First-principles data

At the PET-OMat-S (machine-learned potential) level, wolframite-type NiWO4 shows an atomic volume of 11.2 A^3/atom. As measured, NiWO4 (P2/c) has a volume of 10.65 Å³/atom (diffraction).
According to DFT-r2SCAN, lithium rhodium arsenide (LiRh2As) (Fm-3m) (at 3 GPa) has an atomic volume of 12.7 A^3/atom.